At the LDA level, C26H18N4Ni (space group Cmc21) (at 3 GPa) (remark: doubtful) shows a hole mass (harmonic mean over directions) of 2.001 m_e.

When C4H6I2N2Zn (Cmcm) at ambient pressure is measured, the volume is 17.37 Å³/atom (220 K, diffraction). According to vdW-DF3-opt2, C4H6I2N2Zn (space group Cmcm) (at 2 GPa) has a volume of 14.5 Å³/atom.

At the r²SCAN level, PtRhNiAl3 (space group #99) shows a volume of 13.1 Å³/atom.

At the GGA-PBEsol level, B1 AlN (+0.75% [001] uniaxial strain) shows a hole mass (harmonic mean over directions) of 0.667 m_e, an energy relative to the unstrained cell of 0.530 meV/atom and a uniaxial stress, positive in tension of 2.709 GPa.